Calculated properties

DFT (r2SCAN) run on monoclinic Al3 Au7 Ca2 [P2/m] finished: theoretical E_gap = 0.00 eV
r2SCAN+rVV10 run on monoclinic Ge1 Si1 Te3 [C2/m] finished: theoretical E_gap = 0.18 eV
TASK run on orthorhombic In1 Nb3 O9 [Pmc2₁] finished: theoretical E_gap = 3.59 eV
hybrid DFT (HSE06) run on orthorhombic Rb₂SbF₅ (rubidium pentafluoroantimonate) [Cmcm] finished: theoretical E_gap = 6.04 eV
hybrid DFT (HSE06) run on monoclinic Al4 P6 S18 [C2] finished: theoretical E_gap = 3.21 eV
hybrid DFT (HSE06) run on orthorhombic As3 Ga3 In2 S3 [Pmm2] finished: theoretical E_gap = 1.63 eV
hybrid DFT (HSE06) run on orthorhombic Ge1 In2 S1 [Cmcm] finished: theoretical E_gap = 0.00 eV
hybrid DFT (HSE06) run on tetragonal Al2 S8 Zn5 [I4̄m2] finished: theoretical E_gap = 3.63 eV
hybrid DFT (HSE06) run on InTeS [P21/c] finished: theoretical E_gap = 0.49 eV
DFT (r2SCAN) run on olivine-type LiScSiO₄ finished: theoretical E_gap = 5.29 eV
DD-RSH-CAM with spin-orbit coupling run on BiCu3S3 [P212121] finished: theoretical E_gap = 1.50 eV; vs experimental value: band gap = 1.2 eV (wittichenite)
r2SCAN+rVV10 run on orthorhombic Ba3 Bi4 Pt4 [Immm] finished: theoretical E_gap = 0.00 eV
HSE06+D3 run on Ga2Te5 [C2/m] finished: theoretical E_gap = 0.85 eV; vs experimental value: Ga2Te5 (I4/m): smallest direct gap = 1.36 eV (film, optical absorption corrected for scattering)
DFT (r2SCAN) run on Sc3SbTe2 [R-3m] finished: theoretical E_gap = 0.00 eV
DD-RSH-CAM with spin-orbit coupling run on triclinic Al2 O12 Sn4 [P1̄] finished: theoretical E_gap = 5.61 eV
an optimally tuned hybrid run on cubic Mg₃N₂ (magnesium nitride) [Ia3̄] finished: theoretical E_gap = 3.18 eV; vs experimental value: band gap = 2.8 eV